First-principles data

PbLa2ZrO6 (R32) | DFT-HSE06 | theoretical E$_{gap}$ 2.76 eV
lithium chromium sulfide LiCrS$_{2}$ (P$\bar{3}$m1, #164) | PBEsol+DMFT (remark: not the ground state) | theoretical E$_{gap}$ 1.50 eV
Ba$_{4}$Zn$_{2}$PNAs$_{2}$ (Pm, #6), ε$_{biax}$ = -1% in the (001) plane | DFT-HSE06 | theoretical E$_{gap}$ 1.12 eV
lanthanum manganese antimonide La$_{3}$MnSb$_{5}$ (P6$_{3}$/mcm, #193) | DFT-HSE06 | theoretical E$_{gap}$ 0.00 eV
ZnAl$_{2}$SiN$_{4}$ (Pm, #6) | HSE06@PBE | theoretical E$_{gap}$ 4.01 eV
γ-TaNO, under +2.25% shear between [100] and [010] | DFT-HSE06 | theoretical E$_{gap}$ 3.34 eV; vs observed: unstrained TaNO (C2/m): band gap 2.03 eV (powder, optical)
MnP-type MoAs, under +6.75% shear between [001] and [010] | DFT-HSE06 | theoretical E$_{gap}$ 0.00 eV
rubidium chromium selenide RbCrSe$_{2}$ (R$\bar{3}$m, #166), up-down-up-down spin configuration | DFT (LDA) | theoretical E$_{gap}$ 0.83 eV
Sr$_{2}$Rh$_{2}$GeSi (P4mm, #99), ε$_{biax}$ = -1% in the (001) plane | DFT-HSE06 | theoretical E$_{gap}$ 0.00 eV
Rb2Hg3Ti2S8 (P-1) | DFT-r2SCAN | theoretical E$_{gap}$ 2.08 eV
MnFeSn (Pnma), -2.4% biaxial strain in the (001) plane | DFT-PBEsol | theoretical E$_{gap}$ 0.00 eV
HfTiSSe$_{2}$Te (Pm, #6), under +2.25% shear between [001] and [010] | HSE06+D3(BJ) (remark: doubtful: the cells may differ in a second way, such as a distortion that only some of them made, so their differences needn't come from the stated change) | theoretical E$_{gap}$ 0.23 eV
antifluorite K$_{2}$O (Fm$\bar{3}$m, #225) | DFT (LDA) | theoretical E$_{gap}$ 2.37 eV
ordered ZnSe$_{0.5}$S$_{0.5}$ (P$\bar{4}$m2, #115) | DFT-PBEsol | theoretical E$_{gap}$ 1.55 eV
Sc$_{2}$CI$_{2}$ (P$\bar{3}$m1, #164) | DFT-PBEsol | theoretical E$_{gap}$ 0.00 eV
KYIn2Cl6 (R3) | DD-RSH-CAM (remark: doubtful: the step to a band edge, which was taken from another method's bands, may not hold here) | theoretical E$_{gap}$ 5.82 eV
Mg$_{3}$BN$_{3}$ (P4/mmm, #123) | WC (remark: doubtful: the gap is so narrow that the bands may be crossed or inverted) | theoretical E$_{gap}$ 0.05 eV
chromium germanide Cr$_{7}$Ge (Pm$\bar{3}$, #200) | LDA (VWN) | theoretical E$_{gap}$ 0.00 eV
Ti-Fe-Tl compound TiFe$_{3}$Tl$_{2}$ (P4/mmm, #123) | PBEsol+SOC (remark: doubtful) | theoretical E$_{gap}$ 0.00 eV
LuTlSe2 (R-3m) | WC | theoretical E$_{gap}$ 0.91 eV
MgTe (Fm-3m), +1% uniaxial strain along [001] | DFT-HSE06 | theoretical E$_{gap}$ 0.97 eV; vs observed: unstrained MgTe (phase not stated): band gap 3.6 eV
potassium bismuth ruthenium oxide K$_{2}$BiRuO$_{6}$ (Fm$\bar{3}$m, #225), lattice parameters set to K$_{2}$NbRuO$_{6}$ values | MS2 | theoretical E$_{gap}$ 0.00 eV
Pt-Cu-Al compound Pt$_{4}$CuAl$_{3}$ (P2/m, #10), lattice parameters set to Ag$_{4}$CuAl$_{3}$ values | HSE03 | theoretical E$_{gap}$ 0.00 eV
Co-Li-Zn-Ga compound Co$_{6}$LiZnGa$_{4}$ (I4/mmm, #139) | DFT-PBEsol | theoretical E$_{gap}$ 0.00 eV